First-principles data

formula	symmetry	functional	volume [Å³ per atom]	measured
rhombohedral NaInTe2	R-3m	HSE06	30	NaInTe2 (I4/mcm): volume = 31.53 Å³/atom (diffraction)
cubic TmRhTe	F-43m	r2SCAN+rVV10	22	-
monoclinic KNiO2	C2/m	r2SCAN+U	17	-
rhombohedral Pb12Bi2Se15	R-3m	r2SCAN+rVV10	29	-